r²SCAN predicts that PuCo2B2 (I4/mmm) has a shear modulus of 95 GPa and an E of 233 GPa.

r²SCAN gives TaFe (R-3m) a shear modulus of 99 GPa and an E of 254 GPa. In experiments on Ta0.5Fe0.5 (alloy, R-3m), the Young's modulus is 271 GPa (nanoindentation).